Computed values

crystal; symmetry; method; longitudinal speed of sound [km/s]; transverse speed of sound [km/s]; Debye temperature [K]; experiment
hcp Sc; P6_3/mmc; r2SCAN+D3; 6.00; 3.54; 401; longitudinal speed of sound 5.57 km/s (polycrystal, transducer transit time), transverse speed of sound 3.07 km/s, Debye temperature 360 K (low-temperature value)
Na; Im-3m; r2SCAN+D4; 3.39; 1.70; 157; longitudinal speed of sound 3310 m/s (293 K), transverse speed of sound 1620 m/s, or 1.62 km/s (at 12 MHz), Debye temperature 158 K (low-temperature value)
orthorhombic CaBi2; Cmcm; MS2; 2.93; 1.60; 170; Debye temperature 157 K (orthorhombic ZrSi2 type, single crystal, calorimetric, low-temperature specific heat in 500 Oe)
pyrite-type PtSb2; Pa-3; SCAN; 4.54; 2.61; 304; Debye temperature 325 K (single crystal, 300 K, calorimetric, approximate, n-type, n = 2.26e18 cm-3 at 77 K, heat capacity)
spinel CuRh2S4; Fd-3m; rev-vdW-DF2; 5.36; 2.44; 319; -
β-pyrochlore CsOs2O6; -; optB88-vdW; 5.77; 3.34; 449; Debye temperature 232 K (β-pyrochlore)
Er3Al5O12; Ia-3d; SCAN; 7.36; 4.22; 637; Debye temperature 630 K
rhombohedral PtTe; R-3m; revTPSS; 2.88; 1.48; 169; -
skutterudite IrSb3; -; DFT (LDA); 4.64; 2.66; 302; longitudinal speed of sound 4675 m/s, or 4.675 km/s (skutterudite, 298 K, ultrasonic), transverse speed of sound 2717 m/s (skutterudite, 298 K, ultrasonic), Debye temperature 303 K (skutterudite)
cubic LaOs4Sb12; Im-3; SCAN; 4.52; 2.54; 290; Debye temperature 270 K (single crystal, calorimetric, relaxation calorimetry)
α-Al2O3; R-3c; optB88-vdW; 10.7; 6.25; 1002; longitudinal speed of sound 10.845 km/s (polycrystal, Lucalox), transverse speed of sound 6.37 km/s (corundum, isotropic polycrystalline average), Debye temperature 980 K (sapphire, approximate, synthetic sapphire)
α-CsCl; Pm-3m; DFT-r2SCAN; 2.88; 1.65; 166; longitudinal speed of sound 2.809 km/s (CsCl type, 298 K, Hill average from single-crystal constants, ultrasonic pulse), transverse speed of sound 1.585 km/s (CsCl structure, polycrystal, derived from elastic constants and density, VRH average), Debye temperature 166 K
hexagonal PbTaSe2; P-6m2; r2SCAN+D3; 3.26; 1.57; 158; Debye temperature 145 K (single crystal, calorimetric, low-temperature heat capacity)
thiospinel CuV2S4; -; vdW-DF-cx; 5.84; 2.80; 369; -
hcp Tl; -; optB88-vdW; 1.87; 0.750; 78.8; longitudinal speed of sound 1630 m/s, or 1.63 km/s (hcp), transverse speed of sound 480 m/s, or 0.48 km/s, Debye temperature 78 K (hcp)
monoclinic La2O2(SO4); C2/c; BEEF-vdW; 5.19; 2.62; 358; Debye temperature 360 K (powder, calorimetric, common value for Y, La and Eu compounds, +/-50 K, heat-pulse calorimetry)
gupeiite (Fe3Si); -; revPBE+D3; 7.03; 3.88; 577; Debye temperature 435 K
tetradymite-type Sb2Te2Se; R-3m; DFT-r2SCAN; 2.62; 1.55; 146; -
NdGaO3; Pnma; rVV10; 6.03; 3.23; 464; Debye temperature 514.2 K (77 K, from elastic constants, ultrasonic elastic constants)
HfRh; Pm-3m; optB88-vdW; 4.01; 1.34; 167; HfRh (phase not stated): Debye temperature 270 K (calorimetric, annealed 3 h at 1600 °C, low-temperature specific heat)
triclinic V4O7; P-1; r2SCAN+U; 8.51; 4.44; 680; Debye temperature 729 K
cubic Na3Si17; Fd-3m; vdW-DF-cx; 7.80; 4.46; 544; Debye temperature 575 K (type-II clathrate, calorimetric, heat capacity)
bcc K; -; optB88-vdW; 2.46; 1.18; 89.8; longitudinal speed of sound 2.47 km/s (293 K), transverse speed of sound 1230 m/s (at 12 MHz), Debye temperature 91 K (calorimetric, limit T to 0 K)
rhombohedral Sb2Te3; R-3m; DFT-r2SCAN; 2.38; 1.42; 129; longitudinal speed of sound 2.95 km/s (polycrystal, 300 K, resonant ultrasound), transverse speed of sound 1.75 km/s (polycrystal, 300 K, resonant ultrasound), Debye temperature 160 K